Calculated properties

[PBEsol] NaCl-type CaSe, at 4 GPa: calculated bandgap energy = 1.68 eV; vs lab value: CaSe (NaCl type, Fm-3m) at ambient pressure: band gap 3.85 eV (single crystal, 2 K, indirect, X conduction band to Gamma valence band)
[LDA] ordered In0.75Ga0.25As [P-4m2]: calculated bandgap energy = 0.00 eV; vs lab value: In0.75Ga0.25As (alloy, F-43m): band gap 0.57 eV (13 K, photoluminescence)
[HSE06] rock-salt BaS, -0.8% biaxial strain in the (110) plane: calculated bandgap energy = 3.07 eV; vs lab value: unstrained BaS (rock salt, Fm-3m): band gap 3.8 eV
[WC] W3Ag intermetallic [Cmmm]: calculated bandgap energy = 0.00 eV
[PBE] VSe [P63/mmc], on the lattice of NiSe: calculated bandgap energy = 0.00 eV
[HSE06] O3-ScNaO2 [R-3m]: calculated bandgap energy = 5.87 eV
[LDA] sodium zinc antimonide (NaZnSb) [P4/nmm], +2% biaxial strain in the (001) plane: calculated bandgap energy = 0.00 eV
[GW (G₀W₀@PBE)] sodium nitride (NaN3) [R-3m], at 6 GPa: calculated bandgap energy = 7.37 eV
[AM05] TiMo3 intermetallic [Cmmm]: calculated bandgap energy = 0.00 eV
[HSE06] NaCl-type LiI: calculated bandgap energy = 5.68 eV; vs lab value: band gap 5.9 eV
[HSE06] ordered AlP0.5As0.5 [P3m1], -1.2% biaxial strain in the (11-20) plane: calculated bandgap energy = 2.15 eV
[LDA] B2NP [Amm2] (remark: doubtful: the gap is so narrow that the bands may be crossed or inverted): calculated bandgap energy = 0.12 eV
[HSEsol] ZnK4AsP [R3m]: calculated bandgap energy = 1.49 eV
[WC] half-Heusler NiTiSi: calculated bandgap energy = 0.79 eV
[PBE0@PBE] KF [Fm-3m], +2% biaxial strain in the (001) plane: calculated bandgap energy = 9.00 eV; vs lab value: unstrained KF (rock salt, Fm-3m): band gap 10.8 eV (mostly low-temperature values)
[r2SCAN+rVV10] zinc-blende CdTe: calculated bandgap energy = 1.16 eV; vs lab value: band gap 1.5 eV (bulk)
[LDA] ordered CdS0.5Te0.5 [P3m1] (remark: doubtful: so small a gap may close between the k-points): calculated bandgap energy = 0.02 eV
[LDA] zinc telluride (ZnTe) [F-43m], -3.6% biaxial strain in the (001) plane: calculated bandgap energy = 1.12 eV; vs lab value: unstrained ZnTe (zinc blende, F-43m): band gap 2.25 eV
[HSE06@PBE] wurtzite Si0.5Ge0.5 [P63mc], -2.4% biaxial strain in the (0001) plane: calculated bandgap energy = 0.84 eV; vs lab value: Si0.5Ge0.5 (alloy, amorphous): optical gap 1.43 eV (film, hydrogenated a-Si,Ge:H, about 50 at.% Ge, magnetron sputtered, Tauc plot)
[PBE] α-GeTe, -1% biaxial strain in the (0001) plane: calculated bandgap energy = 0.51 eV; vs lab value: unstrained GeTe (R3m): optical gap 0.5 eV
[r2SCAN+D3(BJ)] wurtzite ZnS [P63mc], +3% biaxial strain in the (0001) plane, other dimensions held: calculated bandgap energy = 2.62 eV; vs lab value: unstrained ZnS (2H, P63mc): band gap 3.91 eV (2 K, gap at Gamma)
[non-SCC DFTB+LJ (tight binding)] BN [P-6m2], -3% biaxial strain in the (0001) plane: calculated bandgap energy = 4.02 eV; vs lab value: unstrained BN (P-6m2): optical gap 6.04 eV (deep-UV cryogenic micro-photoluminescence of the exciton)
[r2SCAN+D3(BJ)] LiSnP [P4/nmm]: calculated bandgap energy = 0.00 eV
[revPBE] NbTiCP [P4/mmm]: calculated bandgap energy = 0.00 eV